Sc5Pb3 (P6_3/mcm) by HSE -> net magnetization 0.1 μ_B/atom
NaYbS2 (R-3m) by PBE0 -> heat of formation -1.9 eV atom⁻¹
Bi2I4O13 (P2_12_12_1) by vdW-DF3-opt2 -> average volume per atom 15 A^3/atom [experiment: volume = 15.62 Å³/atom (163 K, diffraction)]
Cs2Ag2TiS4 (P4_2/mcm) by r2SCANh -> theoretical Eg (direct) 2.81 eV
BiMn2O5 (Pbam) by r2SCAN+U -> a-axis lattice constant 7.562 angstrom, b-axis length 8.555 angstrom, c 5.785 angstrom [experiment: a = 7.53, b = 8.528, c = 5.754 Å (orthorhombic Pbam, phase P1 (magnetic ground state), 10 K, synchrotron powder XRD, on the paper's own axes)]
potassium orthotungstate (C2/m) by PBE0 -> theoretical Eg (direct) 7.07 eV
MAX-phase Ti2GaN by r²SCAN -> heat of formation -1.3 eV atom⁻¹
cubic CsSnCl3 (Pm-3m), on the r2SCAN+rVV10 structure by G0W0 and the Wannier-Mott model, for the lowest exciton, which may be dark or indirect (remark: with the binding by the Wannier–Mott model) -> theoretical optical bandgap 1.84 eV [experiment: band gap = 2.83 eV (cubic perovskite, powder, 300 K, UV-visible diffuse reflectance)]
EuIn2As2 (P6_3/mmc) by revPBE -> heat of formation -0.6 eV atom⁻¹
LaAgSb2 (P4/nmm) by RPBE -> a-axis lattice constant 4.468 angstrom, c 11.124 angstrom [experiment: a = 4.391, c = 10.848 Å (tetragonal ZrCuSi2-type, powder XRD)]
zinc-blende gallium(III) antimonide (F-43m) by vdW-DF3-opt2 -> vL 3.98 km s⁻¹, transverse acoustic velocity 2.32 km s⁻¹, Debye temperature (ΘD) 246 K [experiment: longitudinal speed of sound = 4.3 km/s, transverse speed of sound = 2.52 km/s, Debye temperature = 266 K]
1T-ZrSe2 (P-3m1) by HSE -> a-axis lattice constant 3.797 angstrom, c 6.777 angstrom [experiment: a = 3.77 Å (CdI2 type)]
Ag8SiS6 (Pna2_1) by revPBE (remark: it relaxed far from the starting structure) -> a-axis lattice constant 15.340 angstrom, b-axis length 7.736 angstrom, c 10.898 angstrom [experiment: a = 15.024, b = 7.428, c = 10.533 Å (diffraction, on the paper's own axes)]
Cs2Ba3(P2O7)2 (P2_12_12_1) by PBE+D3 -> heat of formation -2.7 eV atom⁻¹
sodium metaborate (R-3c) by HSE06+D3 -> theoretical VBM–CBM gap 6.2 eV
BaEr2ZnO5 (Pnma) by r2SCANh -> average volume per atom 13 A^3/atom [experiment: volume = 13.61 Å³/atom (diffraction)]